{"compound": "Zr₅CN₄", "space_group": "C2/m", "system": "(100) in-plane biaxial strain of +3%", "method": "r²SCAN", "volume [Å³ per atom]": 12.8}
{"compound": "Ta2Mo2S5Se3", "space_group": "Pm", "method": "PBE+D3(BJ)", "volume [Å³ per atom]": 19.0}
{"compound": "zirconium niobium nitride ZrNb₅N₆", "space_group": "R32", "method": "PBEsol", "volume [Å³ per atom]": 10.6}
{"compound": "Nb-Ru-Cu-Al compound Nb₂Ru₄CuAl₃", "space_group": "Amm2", "system": "(010) in-plane biaxial strain of -1.6%", "method": "r²SCAN", "volume [Å³ per atom]": 14.1}
{"compound": "Co3NiSi4", "space_group": "R3", "method": "r2SCAN+rVV10", "volume [Å³ per atom]": 10.6}
{"compound": "Ba2HfMnO6", "space_group": "P4/mmm", "method": "PBE", "remark": "not the ground state", "volume [Å³ per atom]": 13.5}
{"compound": "vanadium gallium silicide V₆GaSi", "space_group": "Pm3̄", "system": "(001) in-plane biaxial strain of -1.5%", "method": "PBE", "volume [Å³ per atom]": 13.3}
{"compound": "GeSi2", "space_group": "P-3m1", "system": "+3.6% biaxial strain in the (0001) plane", "method": "PW91", "volume [Å³ per atom]": 23.1}
{"compound": "Mo₄S₃Te₅", "space_group": "Cm", "system": "-1.5% strain applied along the [100] axis", "method": "r2SCAN+rVV10", "volume [Å³ per atom]": 22.4}
{"compound": "Ge₃Si₁₁", "space_group": "R3m", "system": "+1% strain applied along the [0001] axis", "method": "PBEsol", "volume [Å³ per atom]": 20.7}
{"compound": "SnSTe", "space_group": "F-43m", "method": "PW91", "volume [Å³ per atom]": 29.7}
{"compound": "rock-salt scandium monobismuthide", "system": "+1% strain applied along the [111] axis", "method": "RPBE", "volume [Å³ per atom]": 28.5}
{"compound": "PdAuSn6Bi2", "space_group": "P2", "method": "PET-OMat-S (machine-learned potential)", "volume [Å³ per atom]": 26.8}
{"compound": "tungsten molybdenum nitride WMoN₂", "space_group": "P3m1", "system": "+3.6% strain applied along the [112̄0] axis", "method": "PET-OMAD-S (machine-learned potential)", "volume [Å³ per atom]": 10.1}
{"compound": "cubic perovskite lead(II) zirconate", "method": "SevenNet-0 (machine-learned potential)", "volume [Å³ per atom]": 14.9, "observed": "PbZrO3 (Pbam): volume = 14.27 Å³/atom (100 K, diffraction)"}
{"compound": "In₂Al₅BN₈", "space_group": "P3m1", "method": "PBE", "volume [Å³ per atom]": 11.3}
{"compound": "In2AlSb3", "space_group": "I-4m2", "method": "PBE", "volume [Å³ per atom]": 34.6}
{"compound": "CdSe (cadmium(II) selenide)", "space_group": "Fm3̄m", "system": "initially in the B1 phase", "method": "revPBE+D3(BJ)", "volume [Å³ per atom]": 22.4, "observed": "CdSe (P63mc): volume = 28.05 Å³/atom (diffraction)"}
{"compound": "Mg-Ag-In-Sn compound MgAgInSn", "space_group": "F4̄3m", "method": "revPBE+D3(BJ)", "volume [Å³ per atom]": 21.9}
{"compound": "Si3GeSn2", "space_group": "Imm2", "method": "PET-OMAD-S (machine-learned potential)", "volume [Å³ per atom]": 24.7}
{"compound": "PbTi2SnO6", "space_group": "P4mm", "method": "WC", "volume [Å³ per atom]": 12.9}
{"compound": "Al₂B₃N₄Sb", "space_group": "Cm", "system": "under 4.5 GPa pressure", "method": "LDA", "volume [Å³ per atom]": 10.9}
{"compound": "Mn-Fe-Ni compound MnFeNi₆", "space_group": "P4/mmm", "method": "SevenNet-l3i5 (machine-learned potential)", "volume [Å³ per atom]": 11.1}
{"compound": "Ba₂H₃NO₆", "space_group": "P6̄2m", "system": "(0001) in-plane biaxial strain of +2.4%", "method": "WC", "volume [Å³ per atom]": 13.2, "observed": "unstrained Ba2H3NO6 (P-62m): volume = 13.09 Å³/atom (150 K, diffraction)"}